PET-OMat-S (machine-learned potential) run on NiSnGe [F-43m, No. 216] finished: polycrystalline longitudinal sound velocity = 3.850 km s⁻¹, transverse elastic wave velocity in the polycrystal = 1.435 km s⁻¹, ΘD (elastic) = 184.2 K
r2SCAN run on Pd₃Pt₃Cu₂ [Immm, No. 71] finished: near-Fermi-level density of states (DOS, window half-width ≈ 0.4 eV) = 1.163 states/eV per atom, highest zone-center phonon frequency of the computed cell = 231.2 cm-1, mixing energy relative to Pt₃Cu and Pd₃Cu in the P4/mmm structure = -19.84 meV per atom
HISS run on Y₆Co₄NiPd [I4/mmm, No. 139], +2.4% uniaxial strain along [100], other dimensions held finished: computed band gap = 0.0 eV
MACE-MPA-0 (machine-learned potential) run on MgY₂Ag [P4/mmm, No. 123] finished: lowest optical phonon frequency at Γ (imaginary shown as negative) = 85.62 cm-1
PBEsol run on KRbIn₂As₂O [Cm, No. 8] finished: me* = 0.13 mₑ
HSE06 run on Sn₂Bi₂STe₄ [R3m, No. 160], on the lattice of Ge2Bi2STe4 (remark: doubtful: so small a gap may close between the k-points) finished: computed band gap = 0.1 eV
PET-MAD-S 1.6 (machine-learned potential) run on SrLa3Al8 [P3m1] finished: E_f = -0.5 eV/atom
r2SCAN run on ordered Ag₂ZnSiSe₁.₅S₂.₅ [P1, No. 1] finished: E_f = -0.6 eV/atom
PET-OMat-S (machine-learned potential) run on ZrTi₂Pt₃Si₃ [P3m1, No. 156], +2% biaxial strain in the (0001) plane finished: total energy per atom referenced to zero strain = 12.19 meV per atom, direction-averaged in-plane stress σip (positive for tension) = 5.402 GPa
r2SCAN run on LuScZnIn [I4/mmm, No. 139] (remark: without LO-TO splitting) finished: highest-frequency Γ mode without LO–TO splitting = 208 cm-1
PBEsol run on Ti3ZnN [Pm-3m] finished: near-Fermi-level density of states (DOS, window half-width ≈ 0.2 eV) = 0.680 states/eV per atom, Drude plasma energy ħω_p averaged over directions = 3.100 eV, bulk resistivity × MFP, directional mean = 14.34 10⁻¹⁶ Ω m²
PBEsol run on CuO [F-43m], -2.4% uniaxial strain along [110] finished: lowest optical phonon frequency at Γ (imaginary shown as negative) = 324.8 cm-1
PBEsol run on ordered Sc₀.₂₅In₀.₅Al₀.₂₅N [P2/m, No. 10] finished: bulk elastic modulus = 203 GPa
r2SCAN run on Sr3CaPt6Cu2 [R3m] finished: D_calc = 11.60 g/cm3, ⟨dNN⟩ = 2.807 Å, a-axis lattice constant = 5.568 Å, cell parameter along the c axis = 25.60 Å, Ca–neighbour distance averaged over the 16 closest atoms = 3.221 Å, Sr–neighbour distance averaged over the 16 closest atoms = 3.239 Å
PET-MAD-S 1.6 (machine-learned potential) run on Ba₂AgCu [P4/mmm, No. 123] finished: lowest optical phonon frequency at Γ (imaginary shown as negative) = 46.17 cm-1
WC run on hexagonal delafossite YCuO₂, +1.6% biaxial strain in the (10-10) plane, other dimensions held finished: total energy per atom referenced to zero strain = 7.574 meV per atom, direction-averaged in-plane stress σip (positive for tension) = 4.831 GPa
r2SCAN run on Zr₂CuAs₄ [P-4m2, No. 115] finished: room-temperature resistivity = 19 micro-ohm cm
BEEF-vdW run on nitrogen (N) [P6₃/mmc, No. 194], +4.5% uniaxial strain along [11-20], other dimensions held finished: lowest optical phonon frequency at Γ (imaginary shown as negative) = -48.86 cm-1
PET-OMAD-S (machine-learned potential) run on La3Al [Pm-3m] finished: polycrystalline longitudinal sound velocity = 3.176 km s⁻¹, transverse elastic wave velocity in the polycrystal = 1.637 km s⁻¹, ΘD (elastic) = 177.2 K; vs measured: Debye temperature 160 K (single crystal, calorimetric, T^3 term of the low-temperature heat capacity in 5 T)
HSE06 run on ordered Mg₀.₆Zn₀.₄O [Immm, No. 71], at 4 GPa finished: computed minimum direct band gap = 5.019 eV
Stillinger-Weber (force field) run on ordered Cd₀.₇₅Zn₀.₂₅Se₀.₅Te₀.₅ [R3m, No. 160] finished: average volume per atom = 29 Å3/atom
PBEsol run on MnCo₃Ga₄ [P4/mmm, No. 123] finished: transverse elastic wave velocity in the polycrystal = 2.974 km s⁻¹, ΘD (elastic) = 435.1 K
r2SCAN run on ordered Ac₂NOBr₀.₅Cl₀.₅ [Cm, No. 8] finished: me* = 0.34 mₑ
r2SCAN run on ordered In₀.₅Ga₀.₅P [Cmmm, No. 65], at 6 GPa (remark: without LO-TO splitting) finished: highest-frequency Γ mode without LO–TO splitting = 416 cm-1; vs measured: In0.5Ga0.5P (alloy, F-43m) at ambient pressure: highest zone-centre phonon 372 cm⁻¹ (infrared transmission)
SevenNet-l3i5 (machine-learned potential) run on Sr₄PbTe₃Se₂ [Cm, No. 8] finished: E_f = -1.6 eV/atom
HSE06 run on Ti3Mo2Zr3C8 [P3m1] finished: near-Fermi-level density of states (DOS, window half-width ≈ 0.4 eV) = 0.400 states/eV per atom
r2SCAN run on HfRu₂B₂ [I4/mmm, No. 139] finished: average volume per atom = 12 Å3/atom
DD-PBE0 run on AlB₃N₄ [Pm, No. 6], -1.5% uniaxial strain along [001] finished: computed minimum direct band gap = 5.203 eV
r2SCAN+rVV10 run on Mg₂CuN₂ [C2/m, No. 12] finished: average volume per atom = 12 Å3/atom
r2SCAN run on ordered Ti₂Ni₂InSb₀.₅As₀.₅ [I-4, No. 82] finished: lowest optical phonon frequency at Γ (imaginary shown as negative) = 104.4 cm-1
PBEsol run on Y₃PdAg₂ [P4/mmm, No. 123], at 0.5 GPa (remark: without LO-TO splitting) finished: highest-frequency Γ mode without LO–TO splitting = 166 cm-1
HSE06 run on CaSc₂TiO₆ [R-3, No. 148] finished: lowest optical phonon frequency at Γ (imaginary shown as negative) = 163.6 cm-1